{"formula": "Nb2Mn", "sg": "I4/mmm", "xc": "DFT (PBEsol)", "remark": "without LO-TO splitting", "highest phonon wavenumber at q = 0 (without LO–TO splitting) [cm-1]": 261}
{"formula": "CrB2", "sg": "Cmmm, orthorhombic", "case": "moments alternating up-down-up-down", "xc": "MGGAC", "magnetic moment per atom [μB per atom]": 0.00}
{"formula": "Cu2CdSiS2Se2", "sg": "Fmm2, orthorhombic", "xc": "MACE-MPA-0 (machine-learned potential)", "incompressibility [GPa]": 62}
{"formula": "BaSrAl2F10", "sg": "C2, monoclinic", "case": "cell parameters taken from BaSrGa2F10", "xc": "DFT-LDA", "remark": "doubtful", "hole effective mass (harmonic mean over directions) [m0]": 6.872}
{"formula": "NaTlGeF6", "sg": "F-43m, cubic", "xc": "PET-MAD-S 1.6 (machine-learned potential)", "E_form [eV/atom]": -2.70}
{"formula": "kotulskite (PdTe)", "measured": "a = 4.153, c = 5.673 Å (hexagonal NiAs-type, 300 K, powder XRD), density 9.18 g/cm³ (kotulskite, nickeline type)", "xc": "r2SCAN meta-GGA", "unit-cell parameter a [Å]": 4.184, "cell length c [Å]": 5.741, "ρ_calc [g/cm3]": 8.929, "average nearest-neighbor distance [Å]": 2.810, "shortest Pd nearest-neighbor distance [Å]": 2.810}
{"formula": "CsRbBr2F4", "sg": "R-3m", "xc": "r2SCAN meta-GGA", "calculated minimum direct band gap [eV]": 3.650}
{"formula": "PbZn7O8", "sg": "P3m1, trigonal", "xc": "vdW-DF-cx", "electron effective mass [m0]": 0.63}
{"formula": "NaAlSe2", "sg": "I-42d", "case": "+1.6% uniaxial strain along [110]", "xc": "HSE06 hybrid DFT", "calculated bandgap [eV]": 3.67}
{"formula": "Cu2ZnSnSe2Te2", "sg": "C2, monoclinic", "xc": "PET-MAD-S 1.6 (machine-learned potential)", "atomic volume [Å^3/atom]": 25.9}
{"formula": "MnFe4", "sg": "C2/m", "xc": "TM", "remark": "doubtful: it includes the strain energy of another functional's geometry", "E_form [eV/atom]": 0.04}
{"formula": "ScSi2", "sg": "Cmcm, orthorhombic", "case": "sheared by +3% between the [010] and [100] axes", "xc": "vdW-DF3-opt2", "calculated bandgap [eV]": 0.00}